First-principles data

With DFT (r2SCAN), we obtain for orthorhombic Ca$_{2}$Rh$_{3}$Ga$_{5}$ (101) in No. 72 an electron work function of 3.79 eV. Calculations on monoclinic TiV$_{2}$C$_{3}$ (10$\bar{1}$) in No. 12 with DFT (r2SCAN) yield an electron work function of 4.03 eV. Calculations on NdRh3B2 in No. 191 with r2SCAN+rVV10 yield an average volume per atom of 13.3 Å^3/atom. In the lab, NdRh3B2 (P6/mmm) shows a volume of 13.33 Å³/atom (diffraction). With the study of a defect (r2SCAN+rVV10, against HSE06's band edges), we obtain for the point defect Na$_{i}$ in orthorhombic Sc$_{2}$TeS$_{2}$ in No. 71 a defect formation energy E$_{f}$ (E$_{F}$ at midgap, most favorable chemical potentials) of -0.12 eV and a formation energy of the interstitial with the Fermi level at midgap, referenced to the pure element of -1.88 eV. With DFT (r2SCAN), we obtain for orthorhombic Nb$_{3}$B$_{3}$C in No. 63 a compression modulus of 287 GPa. Calculations on triclinic Ca$_{4}$MgFe$_{8}$O$_{17}$ (001) in No. 1 with r2SCAN+U+rVV10 yield an E$_{surf}$ of 1.51 J m⁻². With hybrid DFT (HSE06), we obtain for tetragonal AgUF$_{6}$ in No. 132 a computed VBM–CBM gap of 3.59 eV. Calculations on orthorhombic SnGe$_{3}$O$_{8}$ in No. 71 with hybrid DFT (HSE06) yield a computed minimum direct energy gap of 3.37 eV, a theoretical density of 6.45 g/cm^3 and a decomposition energy (negative if stable) of 42 meV atom⁻¹. With hybrid DFT (HSE06), we obtain for hexagonal InAlSe$_{3}$ in No. 169 a computed minimum direct energy gap of 2.72 eV. With revTPSS, we obtain for rhombohedral IrSi$_{64}$ in No. 166 an average volume per atom of 19.9 Å^3/atom. Calculations on D03 Fe$_{3}$Ga (311) with DFT (r2SCAN) yield an electron work function of 4.00 eV. With DFT (r2SCAN), we obtain for cubic La$_{6}$Mg$_{23}$Sb in No. 225 a magnetization M of 0.00 μ_B/atom.